At the r²SCAN level, NbTa2S6 (Cmcm) shows a volume per atom of 20.5 Å³/atom.
According to r2SCANh, BiPtMg (F-43m) has a magnetic moment of 0.00 μB per atom.
According to r2SCAN+rVV10, Zn2TeO5 (C2/c) has a conduction-band effective mass of 0.28 m_0.
At the r²SCAN level, NbSn16Ca7O32 (Cm) shows a G of 38 GPa and an elastic modulus (E) of 99 GPa.
At the RPBE level, the (31-1) Pd5Te2 surface (C2/m) (slab: large) shows a RPBE adsorption energy of OH of 0.80 eV.
At the r2SCAN+U level, W3MnLi4O12 (P1) shows a ρ_calc of 6.53 g/cm3 and an energy above the convex hull of competing phases of 69 meV per atom.
At the r²SCAN level, the (130) Pt4CsGe4 surface (I4/m) shows a work function of 3.66 eV.
According to r2SCAN+rVV10, Pd4Mg3Sb (R-3m) has a magnetic moment of 0.00 μB per atom.
According to r2SCAN+rVV10, Sn24Ge7VTe32 (R3m) has a heat of formation of -0.22 eV per atom.
At the r²SCAN level, CdAl4Sb4S (Imm2) shows a volume per atom of 28.4 Å³/atom.
At the r²SCAN level, TaAlO4 (Cmmm) shows a ρ_calc of 7.29 g/cm3, an energy above the convex hull of competing phases of 57 meV per atom and a cohesive energy per atom of 6.97 eV per atom. In the lab, TaAlO4 (alumotantite, Pbcn) shows a density of 7.47 g/cm³.
According to r²SCAN, CdPtSi (Pnma) has an incompressibility of 137 GPa.
At the r²SCAN level, NbKS2 (P6_3/mmc) shows a volume per atom of 20.1 Å³/atom. Measurements on it find a volume of 19.65 Å³/atom (diffraction).
According to r²SCAN, the (40-1) Lu15LaO16Se8 surface (Cm) has a surface energy per unit area of 0.73 J/m2.
According to r²SCAN, Ag2MgGeSe4 (I-4) has a r2SCAN electronic dielectric constant of 7.15.
At the r2SCAN+U level, the (101) surface of LiNiSbO4 (Imma) shows a H adsorption energy at an anion site of -0.66 eV.
According to a calculation of effective masses (r2SCAN on HSE06's structure, without spin-orbit coupling), Cd3TeS2 (Cmc21) has a DOS effective mass of electrons m_de of 0.13 m_0, a valence-band DOS effective mass of 1.97 m_0, a direction-averaged hole mass of 1.38 m_0, a smallest splitting between the lowest and next conduction bands near the conduction band minimum of 1.17 eV, a minimum directional electron effective mass of 0.13 m_0 and a m*_e along the heaviest axis of 0.15 m_0.
According to r²SCAN, antiperovskite SnSc3C has a volume per atom of 18.5 Å³/atom.
At the r2SCAN+rVV10 level, the (101) RhNbGe surface (Pnma) shows a surface energy per unit area of 2.64 J/m2.
According to r²SCAN, Zr2ScSb (Cmcm) has a G of 42 GPa and an elastic modulus (E) of 108 GPa.
At the r2SCAN+rVV10 level, BiGdSe3 (Pnma) shows a calculated energy band gap of 1.60 eV.
According to r²SCAN, Ni12Fe17 (I-43m) has a maximum atomic magnetic moment μ_max of 3.16 Bohr magnetons, a magnetisation μ_0M of 2.02 T, a modulus of the electron spin polarization P(E_F) of 63 % and an energy change from FM to the most stable non-FM ordering of 32 meV per magnetic atom.
At the r²SCAN level, IrSi7O16 (C2) shows an incompressibility of 31 GPa.
According to HSE06, Cd2HgTeSe2 (Cmc2_1) has a HSE06 hole complexity factor of 0.9, a HSE06 hole effective mass along the lightest direction of 0.57 m_0, a HSE06-calculated hole mass m_h along the highest-mass direction of 0.95 m_0, a smallest HSE06-calculated vertical energy distance from the hole band to the next band near the VB edge of 0.05 eV, an assured hole Fermi surface complexity factor (HSE06) of 0.9 and an assured valence-band density of states effective mass at the HSE06 level of 0.68 m_0.
According to r²SCAN, CoMoC2O4N2H8 (P2_1/c) has an incompressibility of 15 GPa.
According to the Bethe-Salpeter equation (on r2SCAN's bands), TlBC4N4 (I4_1/a) (gap: HSE06) has a BSE-calculated electron–hole binding energy of the lowest-lying spin-singlet exciton of 1.535 eV and an energy difference ΔE between the first non-dark singlet state and the lowest singlet state of 0.000 meV.
At the HSE06 level, LiCuGa2Te4 (I-4) shows a heat of formation of -0.58 eV per atom.
At the r²SCAN level, CoCeGe3 (I4mm) shows a volume per atom of 18.1 Å³/atom. Measurements on it find a volume of 18.34 Å³/atom (diffraction).
According to r2SCAN+rVV10, the (001) surface of Y2Cu2Zn (Immm) has a surface energy per unit area of 1.41 J/m2.
At the r2SCANh level, Li3CuNb8O22 (P1) shows a heat of formation of -2.72 eV per atom.
At the r2SCAN+U level, B-phase VO2 shows a volume expansion upon Li insertion of 2.9 %, an average open-circuit voltage (OCV) for Li insertion of 2.44 V, an energy above competing phases after full Li insertion of 41 meV per atom, a number of Li atoms inserted per formula unit of 0.25 and an average binding energy E_b of Li inserted into the lattice voids of 2.44 eV.
According to r²SCAN, Ti2ScN2 (R-3m) has a ρ_calc of 4.68 g/cm3, an energy above the convex hull of competing phases of 48 meV per atom, a cohesive energy per atom of 6.29 eV per atom and a density of states at the Fermi level of 0.55 per eV per atom.